Rh2Pd2SbAs [P4mm] / HSE06 hybrid DFT / theoretical band-gap energy 0.0 eV
BaMn₂PSb [I4mm], at the lattice parameters of BaMn₂PAs / DFT (PBEsol) / average nearest-neighbor distance 2.466 Å / ⟨d_NN⟩ (Sb site, 4-fold coordination) 2.505 Å
Al₄B₂N₄AsP [Cm], at the lattice parameters of Ga₄B₂N₄AsP / DFT-LDA / theoretical band-gap energy 0.7 eV
MgS [R3m] / PET-OMat-S (machine-learned potential) / volume 23 Å^3/atom [lab value: MgS (Fm-3m): volume = 17.61 Å³/atom (diffraction)]
K2ZrCl4Br2 [I4/m] / TM / volume 28 Å^3/atom
BaCa3O4 [Cmmm] / r2SCAN meta-GGA / volume 16 Å^3/atom
TiVFeCo [F-43m] / r2SCAN meta-GGA / magnetization M 0.4 μB/atom
ZnHg₄S₄Se [P1] / PET-OMat-S (machine-learned potential) (remark: without LO-TO splitting) / maximum zone-center phonon frequency (no LO-TO splitting) 274 cm⁻¹